Calculated properties

[r2SCAN+D3(BJ)] C4Cl3CoO4Ge (R3, no. 146), pressure: 1.5 GPa (remark: without LO-TO splitting): highest Γ-point phonon frequency = 2179 cm-1
[MACE-MPA-0 (machine-learned potential)] Ca2Zr2N5 (P4/mmm, no. 123) (remark: without LO-TO splitting): highest Γ-point phonon frequency = 783 cm-1
[SevenNet-l3i5 (machine-learned potential)] Ga7AlP4Sb4 (R3m, no. 160) (remark: without LO-TO splitting): highest Γ-point phonon frequency = 396 cm-1
[PET-OMAD-S (machine-learned potential)] MgSnTe2 (P4/nmm, no. 129) (remark: without LO-TO splitting): highest Γ-point phonon frequency = 219 cm-1
[MACE-MPA-0 (machine-learned potential)] UNi4Sn (F-43m, no. 216) (remark: without LO-TO splitting): highest Γ-point phonon frequency = 291 cm-1
[SevenNet-l3i5 (machine-learned potential)] Ce2CuO4 (I4/mmm, no. 139) (remark: without LO-TO splitting): highest Γ-point phonon frequency = 466 cm-1
[MACE-MPA-0 (machine-learned potential)] YTaN2O (P3221, no. 154) (remark: without LO-TO splitting): highest Γ-point phonon frequency = 840 cm-1
[DFT (PBEsol)] Cr4Zn2CAs (P-3m1, no. 164) (remark: without LO-TO splitting): highest Γ-point phonon frequency = 747 cm-1
[EAM (force field)] Ta3W4 (R3m, no. 160) (remark: without LO-TO splitting): highest Γ-point phonon frequency = 185 cm-1
[DFT (PBEsol)] Rh2Pd2SbAs (P4mm) (remark: without LO-TO splitting): highest Γ-point phonon frequency = 272 cm-1
[PET-OMat-S (machine-learned potential)] GePbC2 (P3m1) (remark: without LO-TO splitting): highest Γ-point phonon frequency = 991 cm-1
[DFT (LDA)] CH4 (I-43m, no. 217), pressure: 1 GPa (remark: without LO-TO splitting): highest Γ-point phonon frequency = 3055 cm-1
[SevenNet-l3i5 (machine-learned potential)] ZrTiPt2Si2 (P-4m2, no. 115) (remark: without LO-TO splitting): highest Γ-point phonon frequency = 303 cm-1
[PET-MAD-S 1.6 (machine-learned potential)] cubic TiH2 (remark: doubtful: the cells may differ in a second way, such as a distortion that only some of them made, so their differences needn't come from the stated change; without LO-TO splitting): highest Γ-point phonon frequency = 1327 cm-1
[MACE-MPA-0 (machine-learned potential)] PtNiCu3Al5 (P4mm, no. 99) (remark: without LO-TO splitting): highest Γ-point phonon frequency = 337 cm-1
[SevenNet-0 (machine-learned potential)] BaSi2 (P4332), -1.5% biaxial strain in the (001) plane (remark: without LO-TO splitting): highest Γ-point phonon frequency = 265 cm-1 [observed: BaSi2 (orthorhombic, Pnma): highest zone-centre phonon 486 cm⁻¹ (film, Raman microscopy)]
[MACE-MPA-0 (machine-learned potential)] Pd2NiSn4 (C2/m, no. 12) (remark: without LO-TO splitting): highest Γ-point phonon frequency = 186 cm-1
[r2SCAN+D4] Li3N (P6/mmm), +2% biaxial strain in the (0001) plane (remark: without LO-TO splitting): highest Γ-point phonon frequency = 699 cm-1
[DFT (PBEsol)] NaGaAsH (P63mc, no. 186) (remark: without LO-TO splitting): highest Γ-point phonon frequency = 1619 cm-1
[PET-OMAD-S (machine-learned potential)] Ca3Cu2Be2P4 (P-3m1, no. 164) (remark: without LO-TO splitting): highest Γ-point phonon frequency = 536 cm-1
[r2SCAN+D3(BJ)] CO2 (Pnma, no. 62), pressure: 1 GPa (remark: without LO-TO splitting): highest Γ-point phonon frequency = 2422 cm-1 [observed: CO2 (alpha-CO2 (cubic), Pa-3): highest zone-centre phonon 2344 cm⁻¹ (film, 65 K, infrared transmission spectroscopy)]
[MACE-MPA-0 (machine-learned potential)] Ni7AgCuSn3 (Imm2) (remark: without LO-TO splitting): highest Γ-point phonon frequency = 225 cm-1
[DFT (PBEsol)] BaMg2La (Fm-3m) (remark: without LO-TO splitting): highest Γ-point phonon frequency = 180 cm-1
[PET-OMat-S (machine-learned potential)] NbSi5CGe5 (P3m1, no. 156) (remark: without LO-TO splitting): highest Γ-point phonon frequency = 716 cm-1
[PET-OMat-S (machine-learned potential)] IrNiCu5 (Cm) (remark: without LO-TO splitting): highest Γ-point phonon frequency = 248 cm-1
[DFT (PBEsol)] BaAg2Sn3 (P6/mmm, no. 191) (remark: without LO-TO splitting): highest Γ-point phonon frequency = 161 cm-1
[MACE-MPA-0 (machine-learned potential)] Co4Ni5In (P4/mmm) (remark: without LO-TO splitting): highest Γ-point phonon frequency = 227 cm-1
[EAM (force field)] Pd3Pt2Ni3 (R3m) (remark: without LO-TO splitting): highest Γ-point phonon frequency = 255 cm-1
[PET-OMat-S (machine-learned potential)] TiNb2Cu (P4mm, no. 99) (remark: without LO-TO splitting): highest Γ-point phonon frequency = 239 cm-1
[PET-OMat-S (machine-learned potential)] Na3PuO4 (Fmmm, no. 69) (remark: without LO-TO splitting): highest Γ-point phonon frequency = 595 cm-1
[DFT (r2SCAN)] L12 PtCo3, lattice fixed to that of PtCu3 (remark: without LO-TO splitting): highest Γ-point phonon frequency = 212 cm-1
[SevenNet-l3i5 (machine-learned potential)] Mn3CoPtNi (P4mm, no. 99) (remark: without LO-TO splitting): highest Γ-point phonon frequency = 283 cm-1